Experimentally, H2Nb (Fm-3m) has a volume of 7.92 Å³/atom (diffraction). At the PBE level, δ-H2Nb shows a volume of 7.9 Å³/atom. At the PBEsol level, Li2CN2 (I4/mmm) (+5.4% shear strain between [100] and [001]) shows an energy relative to the unstrained cell of 0.684 meV/atom and a shear stress of 0.381 GPa. According to LDA, ordered In0.25Ga0.25Al0.5P (I-42m) has a formation energy of -0.48 eV/atom. According to PET-OMat-S (machine-learned potential), zinc-blende GaAs (F-43m) (-1.5% uniaxial strain along [110], other dimensions held) has an energy relative to the unstrained cell of 2.032 meV/atom and a uniaxial stress, positive in tension of -1.838 GPa.